Calculated properties

r²SCAN run on LaCeO2 in P-4m2 finished: atomic volume = 22 Å³ per atom
r²SCAN run on rhombohedral Rh8Cu3 in R-3m finished: atomic volume = 13 Å³ per atom
r²SCAN run on triclinic GaTi14Sn4RuO40 in P-1 finished: atomic volume = 11 Å³ per atom
rev-vdW-DF2 run on cubic GeTe in Fm-3m finished: atomic volume = 27 Å³ per atom [observed: volume 27.27 Å³/atom (diffraction)]
r²SCAN+rVV10 run on tetragonal Li5AgAs2 in I-42d finished: atomic volume = 15 Å³ per atom
r²SCAN+rVV10 run on α-Ga2O3 in R-3c finished: atomic volume = 10 Å³ per atom [observed: Ga2O3 (C2/m): volume 10.44 Å³/atom (273 K, diffraction)]
r²SCAN run on monoclinic Lu3Ta12NbO36 in Pm finished: atomic volume = 12 Å³ per atom
r²SCAN run on cerussite (lead carbonate) finished: atomic volume = 13 Å³ per atom [observed: volume 13.50 Å³/atom (diffraction)]
r²SCAN run on hexagonal LiTaO2 in P63/mmc finished: atomic volume = 10 Å³ per atom
r²SCAN run on orthorhombic Pd5Zn21 in Fmm2 finished: atomic volume = 14 Å³ per atom
r²SCAN+D4 run on orthorhombic Cu2AuTe3 in Cmcm finished: atomic volume = 25 Å³ per atom
r²SCAN run on triclinic Li15MnPO7 in P1 finished: atomic volume = 10 Å³ per atom
r²SCAN run on Zr2Ru4PbSn in P4/mmm finished: atomic volume = 17 Å³ per atom
vdW-DF-cx run on trigonal Rb2KRh2I9 in P-3m1 finished: atomic volume = 37 Å³ per atom
r²SCAN run on orthorhombic BiAs3O6 in P212121 finished: atomic volume = 16 Å³ per atom
HSE06+D3 run on CsAl3Sb2Te2 in I-4m2 finished: atomic volume = 32 Å³ per atom
r²SCAN run on Ru3Si in Pnma finished: atomic volume = 13 Å³ per atom
HSE run on La12BiNb3O28 in Pm finished: atomic volume = 15 Å³ per atom
r²SCAN+rVV10 run on orthorhombic Ba6Al2TeO12 in Fmmm finished: atomic volume = 15 Å³ per atom
optB86b-vdW run on hexagonal gallium(II) sulfide finished: atomic volume = 22 Å³ per atom [observed: volume 21.57 Å³/atom (diffraction)]
r²SCAN run on B37N35 in Cm finished: atomic volume = 9 Å³ per atom
r²SCAN run on cubic Li2Pd3B in P4332 finished: atomic volume = 13 Å³ per atom [observed: volume 12.83 Å³/atom (diffraction)]
r²SCAN+U run on Ba2MnO3 in Pnma finished: atomic volume = 18 Å³ per atom [observed: Ba2MnO3 (Cc): volume 17.88 Å³/atom (diffraction)]
r²SCAN+rVV10 run on hexagonal LaY3Se4 in P63/mmc finished: atomic volume = 25 Å³ per atom
HSE run on monoclinic SrLaCdNbO6 in P21 finished: atomic volume = 14 Å³ per atom
r²SCAN run on Zr3O4 in I-4m2 finished: atomic volume = 12 Å³ per atom
r²SCAN run on tetragonal PaPt5Si in P4/mmm finished: atomic volume = 17 Å³ per atom
r²SCAN+rVV10 run on PtTe4 in C2/m finished: atomic volume = 27 Å³ per atom
r²SCAN run on orthorhombic CsNaWOF6 in Cmc21 finished: atomic volume = 16 Å³ per atom
r²SCAN run on tetragonal Ti9Pt2C8 in I4/mmm finished: atomic volume = 11 Å³ per atom
r²SCAN+rVV10 run on Rb2In2Te3Se in Fmm2 finished: atomic volume = 35 Å³ per atom
r²SCAN+rVV10 run on triclinic LiGdHg4Cd6Te6Se6 in P1 finished: atomic volume = 32 Å³ per atom